Calculated properties

Task: estimate the DFT (r2SCAN) result for Tl2NiNp3O12 (C2/m).
Answer: cell volume per atom 17 Å^3/atom

Task: estimate the DFT (r2SCAN) result for Ir6RuW5 (Immm).
Answer: cell volume per atom 15 Å^3/atom

Task: estimate the DFT (r2SCAN) result for ordered Hf0.5Zr0.5B2 (Pmmm).
Answer: cell volume per atom 10 Å^3/atom

Task: estimate the r2SCAN+rVV10 result for K5AgCl6 (C2/m).
Answer: cell volume per atom 28 Å^3/atom

Task: estimate the DFT (r2SCAN) result for NiHfAs2 (P4/nmm).
Answer: cell volume per atom 16 Å^3/atom

Task: estimate the r2SCAN+rVV10 result for AlTlLi2Te4 (I-4).
Answer: cell volume per atom 32 Å^3/atom

Task: estimate the r2SCAN+U result for Mn2O3 (C2/c).
Answer: cell volume per atom 10 Å^3/atom
Experimentally, Mn2O3 (Ia-3) has a volume of 10.44 Å³/atom (diffraction).

Task: estimate the r2SCAN+rVV10 result for MgAs2I8 (P-1).
Answer: cell volume per atom 37 Å^3/atom

Task: estimate the r2SCAN+rVV10 result for Sn2K2RbBr7 (Imm2).
Answer: cell volume per atom 37 Å^3/atom

Task: estimate the r2SCAN+U result for BiCo4O8 (C2/m).
Answer: cell volume per atom 12 Å^3/atom

Q: What does DFT (r2SCAN) give for ZnPd2Mg2Sc (Pmc21)?
A: The cell volume per atom is 18 Å^3/atom.

Task: estimate the r2SCAN+rVV10 result for BiSb9 (Cm).
Answer: cell volume per atom 31 Å^3/atom

Task: estimate the DFT (r2SCAN) result for WNbTaTi (Cmm2).
Answer: cell volume per atom 17 Å^3/atom

Task: estimate the DFT (r2SCAN) result for AlV6P (Pm-3).
Answer: cell volume per atom 13 Å^3/atom

Task: estimate the DFT (r2SCAN) result for Nb5ZrC4 (C2/m).
Answer: cell volume per atom 14 Å^3/atom

Task: estimate the DFT (r2SCAN) result for CsTl2ScF6 (P21/c).
Answer: cell volume per atom 20 Å^3/atom

Task: estimate the r2SCAN+rVV10 result for NbTa2Te2Se4 (P3m1).
Answer: cell volume per atom 25 Å^3/atom

Q: What does DFT (r2SCAN) give for Sr2NbN3 (C2/c)?
A: The cell volume per atom is 17 Å^3/atom.

Task: estimate the DFT (r2SCAN) result for Ni4Ti2ZrP4 (Pm).
Answer: cell volume per atom 14 Å^3/atom

Task: estimate the DFT (r2SCAN) result for Y6PSe2S3 (C2/m).
Answer: cell volume per atom 22 Å^3/atom

Q: What does DFT (r2SCAN) give for Sc2Mn17 (P1)?
A: The cell volume per atom is 16 Å^3/atom.

Task: estimate the DFT (r2SCAN) result for RuTa11 (Immm).
Answer: cell volume per atom 18 Å^3/atom

Q: What does r2SCAN+rVV10 give for GdLuSb2 (R-3m)?
A: The cell volume per atom is 29 Å^3/atom.

Task: estimate the DFT (r2SCAN) result for Ga5As2PS3 (Pmm2).
Answer: cell volume per atom 22 Å^3/atom

Task: estimate the DFT (r2SCAN) result for GaCuPd2Sc4 (R-3m).
Answer: cell volume per atom 18 Å^3/atom

Task: estimate the DFT (r2SCAN) result for PtMoTiZr (F-43m).
Answer: cell volume per atom 17 Å^3/atom

Task: estimate the r2SCAN+U result for Li2MnFeB2O6 (Cc).
Answer: cell volume per atom 10 Å^3/atom

Q: What does DFT (r2SCAN) give for MnCa2As2 (Ibam)?
A: The cell volume per atom is 24 Å^3/atom.

Task: estimate the DFT (r2SCAN) result for HfAl8 (I4/mmm).
Answer: cell volume per atom 17 Å^3/atom

Task: estimate the r2SCAN+rVV10 result for C24H30CdN4O10S2 (C2).
Answer: cell volume per atom 9 Å^3/atom

Q: What does r2SCAN+rVV10 give for FrN4 (P6/mmm)?
A: The cell volume per atom is 21 Å^3/atom.

Task: estimate the r2SCAN+rVV10 result for Ta2HfTe6 (C2/m).
Answer: cell volume per atom 28 Å^3/atom